[PBEsol] Co3GeSi2 [Cmmm, no. 65], -1% (010) biaxial strain: largest Si–ligand distance in the first coordination shell = 2.839 Å, (010) out-of-plane strain = 1.286 %
[PET-OMat-S (machine-learned potential)] CuGaAsCl [I212121] (remark: without LO-TO splitting): highest-frequency Γ mode without LO–TO splitting = 290 cm^-1
[PBE] cubic calcium stannate, at 2.5 gigapascals: V/N = 13.4 A^3/atom; vs experiment: CaSnO3 (Pm-3m) at ambient pressure: volume 10.97 Å³/atom (diffraction)
[LDA] ordered In0.5Ga0.5AlO3 [R3, no. 146], +3% axial strain in the [11-20] direction: CBM effective mass = 0.30 m_e
[PBE] ordered PbHf0.5Zr0.5O3 [Fm-3m, no. 225], with the lattice vectors of Pb2HfTiO6: CBM effective mass = 0.25 m_e
[PBEsol] MnFe2PdNi2 [Cm, no. 8]: V/N = 11.9 A^3/atom
[GFN1-xTB (tight binding)] ordered Al0.5Ga0.5P [P3m1, no. 156]: bulk modulus K = 69 GPa
[MACE-MPA-0 (machine-learned potential)] LaScO3 [C2/m], -0.5% biaxial strain in the (100) plane: V/N = 16.5 A^3/atom; vs experiment: unstrained LaScO3 (Pnma): volume 13.31 Å³/atom (diffraction)
[vdW-DF] ordered In0.75Ga0.25Te [I422, no. 97]: E_form = -0.35 eV atom⁻¹
[GW (G₀W₀@PBE)] CaFCl [P4/nmm], +1.5% biaxial strain in the (001) plane: theoretical minimum vertical band gap = 8.877 eV
[MACE-MPA-0 (machine-learned potential)] K2HgSnCl6 [P4/mmm]: wavenumber of the lowest-lying optical phonon at the Brillouin zone centre (negative if imaginary) = -48.96 cm^-1
[vdW-DF] NaCdHBr2 [Pmmm, no. 47], at 5 gigapascals: theoretical minimum vertical band gap = 2.406 eV
[r²SCAN] Zr2NbHfSi4 [Pm, no. 6]: average of the 7 shortest interatomic distances from the Nb site = 2.718 Å
[rSCAN] willemite-II silicon nitride [I-43d, no. 220], at 15 gigapascals: CBM effective mass = 0.59 m_e; vs experiment: Si3N4 (amorphous): electron mass 0.5 m_e (film, approximate value)
[LDA (VWN)] AgLaNCl [R3m, no. 160]: hole conductivity effective mass (directional harmonic mean) = 1.138 m_e
[RPBE] Si2CGe [R3m, no. 160]: average DOS within approximately ±0.2 eV of the Fermi level = 0.084 states/eV per atom